Computed values

[r²SCAN+rVV10] yttrium(III) sulfide (Y2S3) in R-3: cell volume per atom = 26.2 Å³ per atom; vs expt.: Y2S3 (P21/m): volume = 23.57 Å³/atom (293 K, diffraction)